Calculated properties

Crystal & Symmetry & Case & Method & Remark & E$_{vac}$ − E$_{VBM}$ [eV] & expt. \\
\hline
Sn2PtS4Se2 & C2/m & sheet, 1 layer & optB88-vdW & - & 6.5 & - \\
MoSTe & - & bismuth replacing tellurium in a sheet, 1 out of 12 & hybrid DFT (HSE06) & doubtful & 6.1 & - \\
SnSi$_5$ (010) surface & Imm2 & 17.8 Å film with H-terminated surfaces & DFT (PBE) & - & 4.3 & - \\
PtTe2 & - & sheet & HSE06@PBE & - & 4.9 & - \\
brizziite (NaSbO$_3$) & - & (11$\bar{2}$0)-oriented surface, 5.3 Å slab & DFT (r2SCAN) & doubtful: the cells may differ in a second way, such as a distortion that only some of them made, so their differences needn't come from the stated change & 7.0 & - \\
ZrNCl & - & nanosheet & revTPSS & - & 6.7 & - \\
ScAlO$_3$ (11$\bar{2}$0) surface & R3c & 5.1 Å slab & DFT (r2SCAN) & - & 6.7 & - \\
Al2GaInSb4(010) & Cm, #8 & 8.8 Å thick film & DFT (r2SCAN) & - & 5.0 & - \\
15R-ZnS (11$\bar{2}$0) surface & - & 3.8 Å slab & DFT (LDA) & - & 6.3 & ZnS (phase not stated): ionisation energy = 7.5 eV \\
Bi2Te2S & R-3m & sheet, 1 layer & PBE+D3(BJ) & - & 5.4 & - \\
In$_2$AlPAs$_2$ (11$\bar{2}$0) surface & P3m1 & 8.4 Å slab & PBEsol+D3 & - & 5.2 & - \\
wurtzite ZnO (10$\bar{1}$0) surface & - & 11.4 Å slab & HSE06@PBE & - & 7.4 & ionisation energy = 7.82 eV ((10-10) face) \\
ordered Ga$_{0.5}$Al$_{0.5}$N (11$\bar{2}$0) surface & R3m & 9.5 Å slab & DFT (PBE) & - & 5.7 & - \\
Sb$_4$SSe$_2$Te$_3$ & Cm & nanosheet, 2-layer & HSEsol & doubtful & 4.6 & - \\
rutile GeO$_2$ (110) surface & - & 6.3 Å slab & HSE06@PBE & - & 9.5 & - \\
ordered PbS$_{0.5}$Te$_{0.5}$ (11$\bar{2}$0) surface & R$\bar{3}$m & 8.7 Å slab & DFT (LDA) & - & 4.9 & - \\
Cd$_3$MgZn$_2$O$_6$ (10$\bar{1}$0) surface & P31m & 5.1 Å slab & DFT (r2SCAN) & - & 6.0 & - \\
Hg$_6$Si$_2$O$_7$ & - & zinc replacing mercury (site 2 of 2) in a sheet, 16.7% Zn substitution & PBE+D3(BJ) & - & 5.5 & - \\
Ga$_2$Al$_3$P$_4$As (11$\bar{2}$0) surface & R3m & 7.9 Å slab & DFT (PBE) & - & 5.5 & - \\
GaTaO$_4$ (010) surface & Pmc2$_1$ & 15.0 Å slab & HSE06@PBE & - & 8.8 & - \\
ordered WSe$_{0.25}$S$_{1.75}$ & R3m & nanosheet, 2-layer & DFT (r2SCAN) & doubtful & 5.5 & - \\
CuIn2PS2 & I-4m2 & (100) surface, 4.0 Å film & DFT (PBEsol) & - & 5.1 & - \\
MoSSe & P$\bar{3}$m1 & nanosheet, 4-layer & HSE06@PBE & - & 4.6 & - \\
Cd$_3$SSe$_2$ (100) surface & Imm2 & 6.5 Å slab & DFT (PBEsol) & - & 5.8 & - \\